Calculated properties

When Mg₅S₂Se₂Te in I-4m2, #119 is calculated with PET-OMAD-S+D3(BJ) (machine-learned potential), the V/N is 25.0 Å³/atom.
We ran HSE06 on Pb₂ZnS₃ in P-3m1, #164 and found that its calculated band-gap energy is 0.50 eV.
We ran PBEsol on Li₂AgNbO₄ in P-6m2, #187 (at 4 GPa) and found that its ΔV/V_0 is -5.903 %.
When Cd₂MgSSe₂ in I-4m2, #119 is calculated with PBE0, the calculated band-gap energy is 2.91 eV.
When BaSnZr₂O₆ in Amm2, #38 is calculated with SevenNet-l3i5 (machine-learned potential), the formation energy from the elements is -2.80 eV atom⁻¹.
When Sc₃B₅N₈ in P3m1, #156 (on the lattice of Al3B5N8) is calculated with LDA, the calculated band-gap energy is 0.00 eV.
Measurements on PbZrO3 (Pbam) find a volume of 14.25 Å³/atom (300 K, diffraction). When cubic lead zirconate in Pm-3m, #221 is calculated with PBEsol, the V/N is 14.2 Å³/atom.
When Ta₃MoSe₈ in Immm, #71 (at 20 GPa) is calculated with PBEsol, the a-axis length is 6.345 Å, the unit-cell parameter b is 8.524 Å, the unit-cell parameter c is 8.542 Å, the density is 9.133 g/cm^3, the average nearest-neighbor distance is 2.416 Å and the average Se-site bond length (3 nearest neighbors) is 2.429 Å.
We ran r2SCAN on HfZrW₂Mo₂ in Imm2, #44 (at 9 GPa) and found that its V/N is 17.5 Å³/atom.
When SnSiO4 in Pc (+2% biaxial strain in the (001) plane) is calculated with MACE-MPA-0 (machine-learned potential), the total energy per atom referenced to zero strain is 3.041 meV/atom and the average of the two in-plane principal stresses (tension taken as positive) is 1.435 GPa.
We ran LDA on InGaAl₂SbAs₃ in Pm, #6 (at 1 GPa) and found that its calculated band-gap energy is 0.00 eV.
Experimentally, unstrained La2O3 (Ia-3) has a volume of 18.62 Å³/atom (diffraction). We ran PBEsol on hexagonal lanthanum oxide (+0.75% biaxial strain in the (10-10) plane) and found that its V/N is 16.0 Å³/atom.
When a 2D form of Sn₂Ge₂S₄TeSe₃ (-0.8% biaxial strain in its plane) is calculated with PBEsol (remark: doubtful: the k-mesh, or the interpolation on it, may be too coarse), the minimum first-shell coordination distance d_min of Ge is 2.464 Å.
When K3Mo2O7Cl in P63/mmc is calculated with AM05 (remark: doubtful: it includes the strain energy of another functional's geometry), the formation energy from the elements is -2.08 eV atom⁻¹.
When a 2D form of InGaSe₂ is calculated with PBEsol, the calculated direct gap E_g,dir is 1.707 eV.
We ran PBE on WTiO₄ in P2/c, #13 (remark: doubtful: the average over energy may be far from the value at the Fermi level itself, and can even change the other way) and found that its average DOS within approximately ±0.4 eV of the Fermi level is 0.348 states/eV per atom.